First-principles data

Crystal	Space group	System	Functional	Remark	Theoretical E_gap [eV]	experimental value
Ge5Si	Imm2, #44	-0.5% biaxial strain in the (001) plane	r2SCAN0	-	1.80	-
Nb2VN3	P-3m1, #164	at 6 GPa	DFT (PBEsol)	-	0.00	-
Li6Sn5Al	P3m1, #156	-	DFT (PBE)	-	0.00	-
Si2CGe	P-6m2, #187	at 3 GPa	HSE06 hybrid DFT	-	0.00	-
Hf4ZrN5	R-3m, #166	+2% biaxial strain in the (010) plane	r2SCAN meta-GGA	-	0.00	-
RuS2	Pnnm	-	GW (G0W0@PBE)	-	0.89	RuS2 (Pa-3): band gap 1.3 eV (indirect)
InAl5Sb6	Cm, #8	-	HSE06@PBE	-	1.30	-
In2GeSiO7	Cm, #8	-2.4% biaxial strain in the (010) plane	DFT (PBE)	-	2.37	-
Sn4SSe3	P-1, #2	-	rVV10	-	0.00	Sn4SSe3 (alloy, Pnma): band gap 0.99 eV (77 K)
YSc2Al2N5	R3m, #160	-3% biaxial strain in the (0001) plane	revPBE	doubtful: the gap is so narrow that the bands may be crossed or inverted	0.12	-
SnGeSi2O8	Pmmm	+2.4% uniaxial strain along [010]	DFT (PBE)	-	2.22	-
Zn6SSe3Te2	P3m1, #156	at 4.5 GPa	optB88-vdW	-	0.53	-
In4NPAs2	R3m, #160	-	DFT (PBEsol)	-	0.00	-
W3MoS2Se6	P3m1, #156	-	rev-vdW-DF2	-	0.60	-
CsPbI2Br	Pmmm, #47	started as Pmmm	GW (G0W0@PBE)	-	3.17	-
Zr3Si3N8	R3, #146	-2.4% biaxial strain in the (0001) plane	DFT-LDA	-	2.43	-
LiScS2	R-3m, #166	-	HSE06 hybrid DFT	-	2.42	-
CuS (copper(II) sulphide)	F-43m, #216	-	r2SCAN+D3(BJ)	-	0.00	-
LuYNi4Si4	C2/m, #12	-0.75% biaxial strain in the (001) plane	WC	-	0.00	-
ZrW5N6	P-31m, #162	+1% uniaxial strain along [1-100]	PW91	-	0.00	-
Sr2HfZrO6	P4/mmm, #123	-	DFT (PBE)	-	3.34	-
Zr2NbN3	I4/mmm	+0.5% uniaxial strain along [001]	WC	-	0.00	-
ZrTi3O8	P2, #3	at 15 GPa	AM05	-	2.46	-
Sn2GeSi	P-4m2, #115	-	r2SCAN meta-GGA	-	0.27	-